First-principles data

compound  space group  functional  atomic volume [Å³/atom]  experiment
Pb5Ti5O14  P1, no. 1  PBEsol  13.0  -
SrPd  Cmcm, no. 63  r2SCAN  27.1  -
Mg4FeO5  C2/m  r²SCAN+U  9.5  -
Ga3AlO6  R-3, no. 148  HSE06  9.3  -
Cd5Al2Te8  I-4m2, no. 119  r²SCAN+rVV10  33.3  -
Ra3Nb4O13  C2/c  r2SCAN  20.2  -
Y4N3  R-3m, no. 166  r²SCAN+rVV10  17.2  -
HfNiSi  Pnma, no. 62  r2SCAN  14.4  -
PrZn  P6_3/mmc, no. 194  r²SCAN+rVV10  25.3  PrZn (Pm-3m): volume 25.16 Å³/atom (diffraction)
Hf2AlB  P63/mmc  r2SCAN  17.9  -
LuBi23Ge2O40  P1, no. 1  r²SCANh  15.9  -
Nd3Te4  I-43d  r2SCAN  31.2  volume 29.95 Å³/atom (diffraction)
Tl5Ag3(P2S6)2  C2/c  r²SCAN+rVV10  23.9  -
NaInSn2  P2_12_12_1, no. 19  r²SCANh  29.7  -
MgS2  Pa-3  r2SCAN  18.9  -
NaAlTe2  I-42d, no. 122  HSE06  34.0  -